Calculated properties

SnReSe2Te2 in Pm, at 4.5 GPa; rev-vdW-DF2; cell volume per atom 23.4 Å³/atom
MoRu3 in P-6m2, +1.5% uniaxial strain along [11-20]; rev-vdW-DF2; calculated VBM–CBM gap 0.00 eV
Ga2TeSe, sheet; GLLB-SC; CBM effective mass 0.18 mₑ
B2 AlPt in Pm-3m; EAM (force field); cell volume per atom 15.4 Å³/atom
Mg5S4Se in I-4m2; r²SCAN; density ρ 2.347 g/cm³; average nearest-neighbour interatomic distance 2.463 angstrom; lattice parameter a 4.041 angstrom; c 28.49 angstrom; average Mg-site bond length (4 nearest neighbors) 2.473 angstrom
MgGe2TeO6 in Fm-3m; HSE06; calculated direct band gap 3.430 eV
GdRhAg in Pnma; PBE+U; cell volume per atom 20.7 Å³/atom
BaSnTi2O6 in Pmm2; r²SCAN; calculated VBM–CBM gap 2.03 eV
NiZnSSe in Cm; PBEsol (remark: doubtful: it includes the strain energy of another functional's geometry); ΔH_f -0.37 eV atom⁻¹
InAg3O2 in Cmme; LAK; D(E) averaged from about 0.4 eV below to about 0.4 eV above E_F 0.091 states/eV per atom
Zr2TiC3 in P-3m1; MACE-MPA-0 (machine-learned potential); ΔH_f -0.82 eV atom⁻¹
GaS, sheet; r²SCAN; ionization energy 6.47 eV
MgZnO2 in P-4m2, +0.5% biaxial strain in the (001) plane; PBE; ε_zz (z normal to the (001) plane) -0.763 %
SnCSi2O8 in C2, -1.5% biaxial strain in the (001) plane; PBEsol; calculated direct band gap 2.744 eV
lithium oxide in Pn-3m; r²SCAN; cell volume per atom 11.9 Å³/atom [observed: Li2O (Fm-3m): volume = 8.22 Å³/atom (diffraction)]
GeSiO4 in C2, -1.6% biaxial strain in the (001) plane; LDA (remark: doubtful); directionally averaged hole effective mass (harmonic mean) 3.663 mₑ
Ga3PAsSb in Cm; PBEsol; CBM effective mass 0.04 mₑ
L12 Pd3Fe; PW91; avg. Fermi velocity v_F 3.299 10⁵ m/s; spin polarization near the Fermi level -44.02 %; maximum local spin moment 3.319 Bohr magnetons [observed: ordered moment = 2.72 μB (Cu3Au type, for Fe, ordered state)]
barium monosilicide in Cmcm, at 1 GPa; PBE; lattice parameter a 5.015 angstrom; unit-cell parameter b 11.99 angstrom; c 4.117 angstrom; density ρ 4.437 g/cm³; average nearest-neighbour interatomic distance 2.940 angstrom; distance from barium to the closest atom in its first coordination shell 3.392 angstrom [observed: BaSi (Cmcm): a = 5.028, b = 11.929, c = 4.131 Å (diffraction, on the paper's own axes); BaSi (Cmcm) at ambient pressure: density = 4.433 g/cm³ (X-ray)]
tin dioxide in P63mc, +4.5% biaxial strain in the (0001) plane, other dimensions held; PBE0@PBE; calculated VBM–CBM gap 2.99 eV [observed: SnO2 (phase not stated): band gap = 3.5 eV (approximate value, undoped n-type)]
CrMn3Ge4 in R3; r²SCAN (remark: doubtful: it includes the strain energy of another functional's geometry); ΔH_f -0.04 eV atom⁻¹
cadmium telluride; GW (G0W0@PBE); calculated VBM–CBM gap 1.44 eV [observed: band gap = 1.45 eV (cubic)]
W2Mo2S5Se3, sheet, +3.6% uniaxial strain in its plane, at right angles to a shortest lattice vector, other dimensions held; HSE06@PBE; calculated direct band gap 1.891 eV
nickel in Im-3m, at 4.5 GPa; PBEsol; cell volume per atom 10.2 Å³/atom [observed: Ni (Fm-3m) at ambient pressure: volume = 10.94 Å³/atom (diffraction)]
Hf2GeSiO8 in I-4, -0.8% biaxial strain in the (001) plane; PBEsol; calculated direct band gap 4.784 eV
SnSSe in P3m1, +2.4% biaxial strain in the (0001) plane, other dimensions held; r²SCAN; calculated direct band gap 1.075 eV
Ge5Si7 in Cm; GFN1-xTB (tight binding); bulk modulus B 79 GPa
Sr2HfSnO6 in P4/mmm; PBE; calculated VBM–CBM gap 2.09 eV
In2TeS in Fmmm; r²SCAN (remark: doubtful: the gap is so narrow that the bands may be inverted); CBM effective mass 0.55 mₑ
Ag3AuS2 in Ibam; PBEsol; ΔH_f 0.08 eV atom⁻¹
CuPt-ordered Ga2PAs in R3m, on the lattice of Al2PAs; r²SCAN; calculated direct band gap 1.394 eV [observed: GaP0.5As0.5 (alloy, F-43m): smallest direct gap = 2.04 eV (polycrystal, 1e+17 carriers per cm³, 300 K, electroreflectance)]
HfSnSe4, sheet; PBEsol; ΔH_f -0.77 eV atom⁻¹